Calculated properties

Crystal  Symmetry  Case  Method  Result  observed
PbMoF6  P312, trigonal  -1.5% strain applied along the [0001] axis  LDA  largest local magnetic moment (spin contribution) 1.625 μ_B  -
zinc gallate (ZnGa2O4)  Cmcm, orthorhombic  -  LDA  volume per atom 9.4 A^3/atom  -
Co2PtPd  P4/mmm  no spin  r2SCAN  calculated band gap 0.00 eV  -
SrAu4Sb2  R-3m, rhombohedral  -  PBEsol  volume per atom 22.6 A^3/atom  -
MgPt4Zn3  I4/mmm  -  PET-OMAD-S (machine-learned potential)  lowest q = 0 optical phonon frequency ν_opt (minus sign if imaginary) 74.67 1/cm  -
V5Se4  I4/m, tetragonal  under 8 GPa  PBEsol+DMFT  maximum PM-phase persistent d-shell moment 0.294 μ_B; max. instantaneous d moment 1.887 μ_B; quasi-particle mass in units of the bare band mass 1.345  -
In2AlGa2P4As  Cm  +2.4% uniaxial strain along [100]  HSE06  calculated Eg (direct) 1.777 eV; elastic strain energy 5.066 meV atom⁻¹; axial stress under uniaxial loading (tensile positive) 2.930 GPa  -
InMoN2  Pmm2  -  HSE06  calculated band gap 0.00 eV  -
silver gallium telluride (AgGaTe2)  I-42d, tetragonal  -0.5% strain applied along the [110] axis  HSE06  calculated band gap 1.19 eV  unstrained AgGaTe2 (chalcopyrite, I-42d): band gap 1.32 eV (300 K)
WMn2AlB4  Pmmm  on the lattice of CrMn2AlB4  MACE-MPA-0 (machine-learned potential)  incompressibility 330 GPa  -
RbAg3S2  C2/m, monoclinic  -  SCAN  volume per atom 22.9 A^3/atom  volume 23.08 Å³/atom (diffraction)
Pd4In3Sn3  Pm, monoclinic  -  r2SCAN  heat of formation -0.42 eV per atom  -
Cs2GeClBr5  I4mm, tetragonal  -  PBEsol  effective mass of electrons 0.39 m_e  -
Sc3FeGa3Ge2  P-62m, hexagonal  +2% (10-10) biaxial strain  optB88-vdW  calculated band gap 0.00 eV  -
zinc blende indium phosphide  -  strained +4.5% in shear between [001] and [110]  GLLB-SC  hole effective mass (harmonic mean over directions) 0.186 m_e  unstrained InP (F-43m): hole mass 0.64 m_e (density-of-states)
Cs2SiCl5Br  I4mm, tetragonal  -  LDA  effective mass of electrons 0.62 m_e  -